Calculated properties

Calculations on monoclinic EuK₂SiSe₅ (space group P2₁/c, No. 14) with optB86b-vdW yield a local spin moment on Eu of 6.75 μ_B. With AM05, we obtain for alpha-Cr₂O₃ (remark: without LO-TO splitting) a top zone-centre optical mode of 633 cm-1. With r²SCAN+D3, we obtain for triclinic K₂Mn(SO₄)₂·2H₂O (space group P1̄, No. 2) (remark: D3 may have made this false) a V/N of 11.7 Å³ per atom. As measured, K2Mn(SO4)2·2H2O (P-1) has a volume of 11.94 Å³/atom (diffraction). Calculations on orthorhombic FeGdO₃ with HSE06+D3 (remark: in its own antiferromagnetic order) yield a net spin moment of 0.00 μB per atom. In the lab, it shows a saturation moment per atom of 0.0098 μB (orthoferrite, in a saturating field, weak ferromagnetic moment of canted antiferromagnet). Calculations on CsPbI2Br (space group Pnma) (on the r2SCAN+rVV10 structure) with HLE17 yield a calculated minimum direct band gap of 2.55 eV. With BEEF-vdW, we obtain for L10 PtFe (space group P4/mmm, No. 123) a local spin moment on Fe of 3.07 μ_B and a local spin moment on Pt of 0.41 μ_B. When PtFe (P4/mmm) is measured, the ordered moment is 2.8 μB (for Fe, by neutron diffraction, on a bulk sample). With r²SCAN+D3, we obtain for portlandite CaO₂H₂ (remark: without LO-TO splitting) a top zone-centre optical mode of 3805 cm-1. In experiments on it, the highest zone-centre phonon is 3637 cm⁻¹ (portlandite, powder, FTIR). With vdW-DF-cx, we obtain for rhombohedral Sb2Te3 (space group R-3m) a longitudinal acoustic velocity (vL) of 3.30 km s⁻¹, a transverse sound velocity of 1.93 km s⁻¹ and a Debye temperature of 192 K. When Sb2Te3 (R-3m) is measured, the longitudinal speed of sound is 2.95 km/s (polycrystal, 300 K, resonant ultrasound), the transverse speed of sound is 1.75 km/s (polycrystal, 300 K, resonant ultrasound) and the Debye temperature is 160 K. Calculations on diamond cubic Si (space group Fd-3m) with AM05 yield a calculated minimum direct band gap of 2.49 eV. As measured, it has a smallest direct gap of 3.5 eV (approximate value). With optB88-vdW, we obtain for tetragonal barium manganese arsenide (BaMn₂As₂) (space group I4/mmm, No. 139) (remark: in its own antiferromagnetic order) a net spin moment of 0.00 μB per atom. With G₀W₀@HSE06, we obtain for orthorhombic Ba₄B₁₁O₂₀F (space group Cmc2₁, No. 36) (r²SCAN-relaxed geometry) a calculated band gap of 8.44 eV. With BLYP, we obtain for Heusler InHfPd₂ an a-axis lattice constant of 6.707 Å. In experiments on it, a = 6.53 Å (polycrystal, powder XRD). Calculations on cubic perovskite TiBaO₃ with vdW-DF3-opt2 yield an a-axis lattice constant of 3.990 Å. Measurements on it find a = 4.009 Å (cubic, above 120 C). With PBE0, we obtain for monoclinic Mg₇Si₄O₁₆H₂ (space group C2, No. 5) a compression modulus of 143 GPa. Experiment gives Mg1.75SiH0.5O4 (alloy, wadsleyite, Imma) a bulk modulus of 153 GPa (single crystal, hydrous; K0' fixed at 4, single-crystal X-ray diffraction). Calculations on rhombohedral NaBO₂ (space group R3̄c, No. 167) with revTPSS yield an enthalpy of formation of -2.25 eV per atom. In experiments on it, the formation enthalpy is -977 kJ/mol, or -2.531 eV/atom (298 K). Calculations on spinel CdCr2Se4 (space group Fd-3m) with DFT-PBEsol yield a net spin moment of 0.86 μB per atom. In the lab, CdCr2Se4 (Fd-3m) shows a saturation moment per atom of 0.8543 μB (magnetometry).